Relaxed structures from a DFT study of Br on O's site in Ga2O3 (C2/m); threefold (two octahedral Ga neighbors) O site

They can include metastable forms, forms that only their symmetry keeps from distorting, and reference structures, such as a clean host or a free molecule. Many lattices were held, and may come from another functional.

A supercell with the defect (1 Br, 36 Ga and 53 O atoms, charge +1), relaxed in r2SCAN:
90
Lattice="0 9.1397 0 7.5287 4.5699 -5.651 -10.8849 0 -5.6579" pbc="T T T"
Ga -2.915 4.567 -10.281
O -3.721 6.15 -9.986
O -3.722 12.123 -9.986
O -3.643 9.137 -9.911
Ga -2.64 7.615 -9.626
Ga -2.639 10.659 -9.625
O -5.923 4.568 -9.111
O 0.324 6.11 -9.122
O -5.944 7.629 -9.104
O 0.225 9.138 -9.109
O -5.945 10.647 -9.103
O 0.323 12.167 -9.123
Br -1.835 4.565 -8.139
O -2.197 7.62 -7.836
O -2.197 10.653 -7.836
Ga -5.457 4.568 -7.337
Ga 0.699 6.108 -7.311
Ga -5.443 7.623 -7.341
Ga 0.683 9.138 -7.33
Ga -5.443 10.651 -7.34
Ga 0.698 12.168 -7.311
O -4.445 3.046 -7.054
O -4.444 6.089 -7.055
O 1.667 4.568 -7.014
O 1.692 7.626 -7.026
O -4.443 9.137 -7.03
O 1.692 10.65 -7.028
Ga -8.633 1.522 -6.777
Ga -8.632 7.613 -6.777
Ga -8.69 4.568 -6.682
Ga 3.578 4.567 -6.68
Ga 3.601 7.626 -6.709
Ga -2.533 9.137 -6.699
Ga 3.601 10.648 -6.709
Ga -2.612 2.904 -6.527
Ga -2.61 6.231 -6.527
O -6.772 1.523 -6.033
O -0.647 3.009 -5.978
O -6.784 4.568 -6.02
O 5.507 4.567 -6.002
O -0.646 6.126 -5.977
O -6.771 7.611 -6.032
O 5.476 7.62 -6.014
O -0.647 9.137 -6.01
O 5.476 10.654 -6.014
O -8.813 9.138 -5.441
O -8.842 3.028 -5.296
O -2.705 4.569 -5.313
O -8.842 6.107 -5.296
O 3.411 6.085 -5.297
O 3.44 9.138 -5.325
O 3.411 12.19 -5.297
O -2.718 7.652 -5.243
O -2.718 10.623 -5.243
Ga -6.939 3.052 -4.627
Ga -0.809 4.568 -4.573
Ga -6.938 6.084 -4.627
Ga 5.255 6.116 -4.603
Ga -0.782 7.617 -4.596
Ga -6.917 9.138 -4.638
Ga 5.333 9.138 -4.616
Ga -0.783 10.659 -4.597
Ga 5.255 12.159 -4.603
O -5.015 3.05 -4.313
O 1.087 4.567 -4.272
O -5.015 6.085 -4.313
O 1.107 7.619 -4.26
O -5.029 9.138 -4.29
O 1.107 10.655 -4.261
Ga 2.081 3.049 -3.984
Ga -4.044 4.568 -3.979
Ga 2.081 6.085 -3.984
Ga 2.12 9.137 -4.022
Ga -4.074 1.517 -3.943
Ga -4.073 7.619 -3.943
O -1.194 9.138 -3.478
O -1.168 3.036 -3.429
O -1.168 6.1 -3.428
O 2.614 9.137 -2.266
O -3.574 1.513 -2.187
O 2.565 3.063 -2.213
O -3.56 4.567 -2.221
O 2.565 6.072 -2.213
O -3.574 7.622 -2.187
Ga -0.751 9.138 -1.729
Ga -0.696 3.036 -1.647
Ga -0.695 6.1 -1.646
O 0.296 1.489 -1.362
O 0.292 4.568 -1.364
O 0.296 7.648 -1.361

A supercell with the defect (1 Br, 64 Ga and 95 O atoms, charge +1), relaxed in r2SCAN:
160
Lattice="0 -12.1863 0 10.8849 0 5.6579 -2.7817 -6.0931 11.3065" pbc="T T T"
Ga 0.429 -12.185 1.016
O -0.296 -7.624 1.385
O -0.295 -4.561 1.385
Ga 0.714 -9.138 1.689
Ga 0.687 -6.092 1.659
Ga 0.714 -3.046 1.689
O 3.677 -10.652 2.189
O 3.569 -7.621 2.212
O 3.569 -4.566 2.212
O 3.677 -1.535 2.189
Br 1.501 -12.186 3.173
O 1.188 -6.093 3.427
O 1.145 -9.116 3.481
O 1.145 -3.07 3.481
Ga 4.052 -10.645 4
Ga 4.041 -7.61 3.989
Ga 4.041 -4.576 3.989
Ga 4.052 -1.541 3.999
O 5.017 -12.186 4.299
O 5.043 -9.127 4.288
O 5.042 -6.093 4.272
O 5.043 -3.059 4.288
Ga 6.934 -12.186 4.602
Ga 6.953 -9.124 4.589
Ga 0.818 -7.575 4.602
Ga 6.955 -6.093 4.601
Ga 0.819 -4.611 4.602
Ga 6.952 -3.062 4.589
Ga 0.74 -13.866 4.791
Ga 0.739 -10.506 4.79
O 2.7 -13.749 5.332
O 8.86 -12.186 5.295
O 2.7 -10.623 5.331
O 8.826 -9.132 5.288
O 2.705 -7.613 5.304
O 8.854 -6.093 5.297
O 2.706 -4.573 5.304
O 8.826 -3.053 5.288
O 0.631 -12.186 6.004
O 6.765 -10.671 6.006
O 6.791 -7.611 5.999
O 0.653 -6.093 5.991
O 6.791 -4.574 5.999
O 6.765 -1.515 6.006
O 0.631 -9.084 6.075
O 0.631 -3.103 6.076
Ga 2.544 -12.186 6.725
Ga 8.603 -10.635 6.702
Ga 2.568 -9.122 6.735
Ga 8.679 -7.611 6.688
Ga 2.56 -6.093 6.704
Ga 8.68 -4.574 6.689
Ga 2.569 -3.065 6.736
Ga 8.603 -1.55 6.702
O -1.678 -13.708 7.018
O 4.444 -12.186 7.042
O -1.678 -10.664 7.018
O 10.513 -10.6 6.978
O 4.467 -9.133 7.045
O -1.71 -7.606 7.038
O 4.468 -6.093 7.033
O -1.71 -4.58 7.038
O 4.468 -3.053 7.045
O 10.514 -1.584 6.977
Ga 5.441 -13.707 7.333
Ga 5.441 -10.665 7.333
Ga 5.472 -7.612 7.322
Ga -0.694 -6.093 7.278
Ga 5.472 -4.574 7.322
Ga -0.736 -15.246 7.355
Ga -0.698 -12.186 7.354
Ga -0.736 -9.126 7.356
O 2.17 -13.711 7.87
O 8.327 -12.186 7.857
O 2.17 -10.661 7.87
O 8.291 -9.122 7.864
O 2.198 -7.606 7.869
O 8.322 -6.093 7.852
O 2.198 -4.58 7.869
O 8.292 -3.064 7.864
O -0.177 -6.093 9.031
O -0.222 -15.222 9.109
O 5.935 -13.703 9.101
O -0.224 -12.186 9.12
O 5.935 -10.669 9.101
O -0.222 -9.149 9.109
O 5.935 -7.62 9.099
O 5.936 -4.566 9.099
Ga 2.649 -13.705 9.649
Ga 8.786 -12.187 9.637
Ga 2.649 -10.667 9.649
Ga 8.778 -9.126 9.633
Ga 2.686 -7.614 9.639
Ga 8.783 -6.093 9.627
Ga 2.686 -4.57 9.639
Ga 8.778 -3.061 9.633
O 3.659 -15.221 9.918
O 9.789 -13.717 9.921
O 3.653 -12.186 9.928
O 9.789 -10.655 9.921
O 3.659 -9.15 9.918
O 9.785 -7.611 9.939
O 3.675 -6.093 9.926
O 9.785 -4.576 9.94
Ga -0.528 -16.762 10.2
Ga -0.529 -7.609 10.201
Ga 5.566 -15.227 10.255
Ga -0.583 -13.709 10.288
Ga 5.569 -12.186 10.265
Ga -0.583 -10.662 10.288
Ga 5.566 -9.144 10.255
Ga 5.576 -6.093 10.251
O 1.338 -16.761 10.934
O 1.337 -7.611 10.934
O 7.455 -6.093 10.941
O 7.459 -15.226 10.954
O 1.31 -13.712 10.957
O 7.466 -12.186 10.954
O 1.31 -10.66 10.957
O 7.459 -9.146 10.954
O -0.713 -6.092 11.526
O -0.74 -15.257 11.677
O 5.407 -13.702 11.663
O -0.746 -12.186 11.671
O 5.406 -10.67 11.663
O -0.74 -9.114 11.678
O 5.398 -7.632 11.65
O 5.398 -4.554 11.65
Ga 1.17 -15.224 12.345
Ga 1.17 -9.148 12.345
Ga 7.274 -7.627 12.329
Ga 1.214 -6.093 12.332
Ga 7.274 -4.56 12.329
Ga 7.286 -13.708 12.36
Ga 1.147 -12.187 12.372
Ga 7.286 -10.665 12.36
O 3.082 -15.222 12.669
O 3.057 -12.186 12.677
O 3.082 -9.15 12.669
O 3.106 -6.093 12.666
Ga 4.073 -16.746 12.972
Ga 4.066 -13.7 12.968
Ga 4.065 -10.672 12.967
Ga 4.073 -7.627 12.971
O 6.95 -15.238 13.524
O 6.948 -12.186 13.519
O 6.949 -9.135 13.524
O 6.873 -6.093 13.464
O 4.535 -13.701 14.743
O 4.535 -10.671 14.743
O 4.523 -16.758 14.756
O 4.523 -7.615 14.756
Ga 7.341 -6.093 15.208
Ga 7.403 -15.247 15.309
Ga 7.408 -12.186 15.297
Ga 7.403 -9.125 15.309
O 8.394 -16.796 15.599
O 8.398 -13.719 15.592
O 8.398 -10.654 15.592
O 8.394 -7.576 15.598

A supercell with the defect (1 Br, 36 Ga and 53 O atoms, charge +1), relaxed in HSE06:
90
Lattice="0 9.1259 0 7.529 4.563 -5.6313 -10.8985 0 -5.6559" pbc="T T T"
Ga -2.92 4.562 -10.253
O -3.73 6.138 -9.978
O -3.73 12.113 -9.978
O -3.654 9.125 -9.898
Ga -2.661 7.604 -9.613
Ga -2.661 10.647 -9.613
O -5.916 4.563 -9.093
O 0.323 6.101 -9.1
O -5.935 7.618 -9.087
O 0.235 9.127 -9.085
O -5.936 10.635 -9.087
O 0.322 12.153 -9.101
Br -1.838 4.562 -8.117
O -2.228 7.61 -7.827
O -2.229 10.641 -7.827
Ga -5.461 4.563 -7.323
Ga 0.695 6.1 -7.293
Ga -5.448 7.614 -7.326
Ga 0.684 9.127 -7.31
Ga -5.448 10.638 -7.326
Ga 0.695 12.154 -7.293
O -4.457 3.045 -7.04
O 1.657 4.564 -6.994
O -4.456 6.082 -7.041
O 1.682 7.615 -7.008
O -4.457 9.126 -7.014
O 1.682 10.639 -7.009
Ga -8.648 1.521 -6.777
Ga -8.647 7.606 -6.778
Ga -8.706 4.563 -6.679
Ga 3.571 4.563 -6.666
Ga 3.595 7.618 -6.695
Ga -2.542 9.126 -6.697
Ga 3.595 10.635 -6.695
Ga -2.626 2.898 -6.511
Ga -2.625 6.228 -6.511
O -6.787 1.523 -6.036
O -0.656 3.006 -5.972
O -6.798 4.564 -6.023
O 5.501 4.563 -5.997
O -0.655 6.122 -5.972
O -6.786 7.603 -6.036
O 5.471 7.612 -6.006
O -0.659 9.127 -6.01
O 5.471 10.641 -6.006
O -8.83 9.127 -5.438
O -8.854 3.028 -5.284
O -2.714 4.564 -5.297
O -8.854 6.098 -5.285
O 3.412 6.077 -5.273
O 3.438 9.126 -5.304
O 3.412 12.175 -5.273
O -2.727 7.64 -5.228
O -2.727 10.613 -5.228
Ga -6.953 3.05 -4.621
Ga -0.812 4.564 -4.561
Ga -6.953 6.077 -4.621
Ga 5.257 6.108 -4.587
Ga -0.785 7.607 -4.586
Ga -6.926 9.127 -4.634
Ga 5.334 9.126 -4.6
Ga -0.786 10.647 -4.586
Ga 5.256 12.144 -4.587
O -5.025 3.047 -4.312
O 1.086 4.563 -4.267
O -5.025 6.08 -4.312
O 1.106 7.61 -4.259
O -5.038 9.126 -4.288
O 1.106 10.642 -4.259
Ga 2.071 3.047 -3.979
Ga -4.064 4.563 -3.98
Ga 2.071 6.079 -3.979
Ga 2.108 9.126 -4.019
Ga -4.091 1.517 -3.943
Ga -4.091 7.609 -3.943
O -1.177 9.127 -3.471
O -1.155 3.035 -3.42
O -1.155 6.093 -3.42
O 2.595 9.126 -2.267
O -3.603 1.514 -2.191
O 2.543 3.059 -2.211
O -3.589 4.563 -2.226
O 2.543 6.067 -2.211
O -3.603 7.613 -2.191
Ga -0.745 9.127 -1.724
Ga -0.692 3.035 -1.642
Ga -0.692 6.093 -1.641
O 0.291 1.491 -1.362
O 0.288 4.564 -1.358
O 0.292 7.638 -1.361

A supercell with the defect (1 Br, 36 Ga and 53 O atoms, charge +1), relaxed in PBEsol:
90
Lattice="0 9.148 0 7.5225 4.574 -5.6366 -10.8866 0 -5.6577" pbc="T T T"
Ga -2.928 4.573 -10.272
O -3.731 6.155 -9.964
O -3.731 12.139 -9.964
O -3.649 9.147 -9.898
Ga -2.65 7.622 -9.614
Ga -2.65 10.672 -9.614
O -5.942 4.575 -9.101
O 0.309 6.118 -9.109
O -5.96 7.64 -9.095
O 0.208 9.15 -9.095
O -5.96 10.658 -9.094
O 0.306 12.182 -9.11
Br -1.82 4.572 -8.13
O -2.195 7.627 -7.829
O -2.194 10.667 -7.829
Ga -5.461 4.575 -7.333
Ga 0.694 6.115 -7.3
Ga -5.445 7.634 -7.336
Ga 0.68 9.149 -7.32
Ga -5.446 10.663 -7.336
Ga 0.693 12.184 -7.301
O -4.452 3.052 -7.054
O -4.451 6.097 -7.055
O 1.66 4.575 -7.005
O 1.684 7.635 -7.018
O -4.448 9.149 -7.026
O 1.684 10.664 -7.019
Ga -8.636 1.525 -6.781
Ga -8.635 7.623 -6.781
Ga -8.695 4.574 -6.682
Ga 3.571 4.574 -6.673
Ga 3.595 7.635 -6.701
Ga -2.536 9.148 -6.701
Ga 3.595 10.661 -6.701
Ga -2.62 2.911 -6.524
Ga -2.619 6.237 -6.524
O -6.776 1.526 -6.029
O -0.651 3.017 -5.968
O -6.788 4.574 -6.016
O 5.501 4.574 -5.987
O -0.651 6.132 -5.968
O -6.775 7.621 -6.028
O 5.47 7.63 -6
O -0.652 9.148 -6.002
O 5.47 10.666 -6
O -8.818 9.149 -5.444
O -8.846 3.033 -5.297
O -2.712 4.576 -5.309
O -8.847 6.116 -5.298
O 3.403 6.094 -5.289
O 3.433 9.149 -5.318
O 3.403 12.203 -5.289
O -2.724 7.662 -5.241
O -2.724 10.636 -5.241
Ga -6.944 3.059 -4.623
Ga -0.814 4.575 -4.565
Ga -6.944 6.092 -4.624
Ga 5.247 6.124 -4.588
Ga -0.788 7.626 -4.588
Ga -6.92 9.149 -4.635
Ga 5.328 9.149 -4.604
Ga -0.788 10.672 -4.588
Ga 5.247 12.173 -4.588
O -5.019 3.055 -4.313
O 1.084 4.574 -4.265
O -5.019 6.093 -4.313
O 1.103 7.628 -4.252
O -5.031 9.148 -4.288
O 1.103 10.667 -4.253
Ga 2.073 3.055 -3.978
Ga -4.052 4.574 -3.977
Ga 2.073 6.094 -3.977
Ga 2.112 9.148 -4.017
Ga -4.081 1.521 -3.941
Ga -4.08 7.627 -3.941
O -1.205 9.15 -3.473
O -1.179 3.043 -3.425
O -1.179 6.109 -3.425
O 2.619 9.148 -2.265
O -3.568 1.516 -2.189
O 2.568 3.068 -2.21
O -3.555 4.573 -2.223
O 2.569 6.079 -2.21
O -3.567 7.631 -2.189
Ga -0.747 9.149 -1.727
Ga -0.696 3.042 -1.647
Ga -0.695 6.109 -1.647
O 0.293 1.495 -1.358
O 0.288 4.575 -1.364
O 0.293 7.657 -1.358
